DFT results

DFT (PBE) run on CaAl₂HfO₆ in R32, at a pressure of 7.5 GPa finished: volume per atom = 9.7 A^3/atom
DFT (PBEsol) run on Zn₂Hg₂Se₃Te in Pm, uniaxial strain ε = -2.4% along [100] finished: volume per atom = 26.6 A^3/atom
MACE-MPA-0 (machine-learned potential) run on Ta₃Nb₃CN₂ in P3m1, (0001) in-plane biaxial strain of -2.25% finished: volume per atom = 13.2 A^3/atom
DFT (PBEsol) run on Sr2MnO4 in I4/mmm finished: volume per atom = 12.5 A^3/atom; vs experiment: volume = 12.80 Å³/atom (diffraction)
DFT (PBE) run on In₅GaN₆ in Pmm2, (001) in-plane biaxial strain of +4.5% finished: volume per atom = 15.7 A^3/atom
PBEsol+D3 run on AlCl₃ (aluminium trichloride) in C2/m, (001) in-plane biaxial strain of -2% finished: volume per atom = 20.6 A^3/atom; vs experiment: unstrained AlCl3 (C2/m): volume = 22.09 Å³/atom (diffraction)
DFT (PBEsol) run on LaLuO₃ (lanthanum lutetium oxide) in P3m1 finished: volume per atom = 14.3 A^3/atom
DFT (r2SCAN) run on ScCuOS in Pmm2 finished: volume per atom = 14.8 A^3/atom
PET-MAD-S 1.6 (machine-learned potential) run on Ga₅P₄Sb in Imm2 finished: volume per atom = 21.7 A^3/atom
DFT (PBEsol) run on Ag₂SnBr₆ in Fm3̄m finished: volume per atom = 28.7 A^3/atom
MACE-MPA-0 (machine-learned potential) run on CoFePt₂Ni₄ in Pmmm, (001) in-plane biaxial strain of -0.8% finished: volume per atom = 12.4 A^3/atom
DFT-LDA run on SnPb₃S₄ in Pm finished: volume per atom = 24.8 A^3/atom
MACE-MPA-0 (machine-learned potential) run on zinc-blende BP in F-43m, +3% biaxial strain in the (001) plane finished: volume per atom = 11.9 A^3/atom; vs experiment: unstrained BP (F-43m): volume = 11.68 Å³/atom (diffraction)
DFT-LDA run on Janus SnSSe in P3m1, (0001) in-plane biaxial strain of +0.75% finished: volume per atom = 23.1 A^3/atom
SevenNet-0 (machine-learned potential) run on Na₂YTe₂F in Cmmm finished: volume per atom = 29.3 A^3/atom
PET-OMat-S (machine-learned potential) run on BaSrTi2O6 in P4/mmm finished: volume per atom = 12.7 A^3/atom
PBE+rVV10L run on Mo (molybdenum) in Fm3̄m finished: volume per atom = 15.9 A^3/atom; vs experiment: Mo (Im-3m): volume = 15.59 Å³/atom (diffraction)
DFT (PBE) run on MnPdGe in P6̄2m, nonmagnetic calculation finished: volume per atom = 14.3 A^3/atom; vs experiment: MnPdGe (P-62m): volume = 15.17 Å³/atom (diffraction)
PET-OMat-S (machine-learned potential) run on Co₃Cu in I4/mmm, (110) in-plane biaxial strain of -0.8% finished: volume per atom = 11.0 A^3/atom
DFT-LDA run on TiSSe in P6̄m2 finished: volume per atom = 19.1 A^3/atom
DFT-LDA run on orthorhombic tridymite (silicon(IV) oxide) in C222₁, uniaxial strain ε = +1.2% along [100] finished: volume per atom = 13.4 A^3/atom; vs experiment: unstrained SiO2 (C2221): volume = 15.08 Å³/atom (diffraction)
MACE-MPA-0 (machine-learned potential) run on LiMn₂InTe₄ in I4̄2m finished: volume per atom = 33.1 A^3/atom
DFT-LDA run on GeBi₄Te₇ in P3̄m1, (0001) in-plane biaxial strain of -1.5% finished: volume per atom = 31.1 A^3/atom
DFT (r2SCAN) run on FePdNi₂ in R3m, uniaxial strain ε = -3% along [0001] finished: volume per atom = 12.1 A^3/atom
TPSS run on CuO (copper monoxide) in P6₃mc finished: volume per atom = 11.4 A^3/atom; vs experiment: CuO (C2/c): volume = 10.13 Å³/atom (diffraction)
rev-vdW-DF2 run on CuBiSeCl2 in Cmcm, +2.4% biaxial strain in the (001) plane finished: volume per atom = 23.8 A^3/atom
DFT (PBEsol) run on Cs₂HgGeBr₆ in P4/mmm, (001) in-plane biaxial strain of -2% finished: volume per atom = 32.6 A^3/atom
r²SCAN+D3(BJ) run on SnCl₄ (tetrachlorostannane) in P2/c finished: volume per atom = 26.6 A^3/atom
DFT (PBE) run on HfZrO₄ (hafnium zirconate) in P4̄m2, (001) in-plane biaxial strain of +2.4% finished: volume per atom = 11.9 A^3/atom
SevenNet-l3i5+D3(BJ) (machine-learned potential) run on Sr₂ScNbO₆ in P4/mmm finished: volume per atom = 13.5 A^3/atom
DFT-LDA run on GaB2N2As in P3m1 finished: volume per atom = 10.2 A^3/atom
MEAM (force field) run on alpha-elemental iron, uniaxial strain ε = +0.75% along [110] finished: volume per atom = 11.8 A^3/atom; vs experiment: unstrained Fe (Im-3m): volume = 11.70 Å³/atom (8 K, diffraction)